1. Ag3IBr2 (space group Immm): DFT-r2SCAN atomic volume 25.7 A^3/atom
2. Mg2Pt2GeSi (space group P21/m): DFT-r2SCAN atomic volume 16.5 A^3/atom
3. TlBiO2 (space group I-4m2): r2SCAN+rVV10 atomic volume 20.2 A^3/atom
4. AgCuZnBr4 (space group I-4): DFT-r2SCAN atomic volume 27.6 A^3/atom
5. Na2Ca3S4 (space group R-3m): DFT-r2SCAN atomic volume 22.8 A^3/atom
6. Heusler NdCu2In: DFT-r2SCAN atomic volume 19.1 A^3/atom [observed: volume = 19.10 Å³/atom (diffraction)]
7. Ba2Pa2O7 (space group Fd-3m): DFT-r2SCAN atomic volume 17.8 A^3/atom
8. MgPd2 (space group Pnma): DFT-r2SCAN atomic volume 15.3 A^3/atom
9. CsAu4InS4 (space group P-421c): r2SCAN+rVV10 atomic volume 28.2 A^3/atom
10. CsRh2TlPb5 (space group Cmmm): DFT-PBE atomic volume 31.3 A^3/atom
11. LaCoGe (space group Pnma): DFT-r2SCAN atomic volume 19.7 A^3/atom [observed: LaCoGe (P4/nmm): volume = 20.60 Å³/atom (diffraction)]
12. Heusler YCu2In (space group Fm-3m): DFT-PBE atomic volume 18.4 A^3/atom [observed: volume = 17.98 Å³/atom (diffraction)]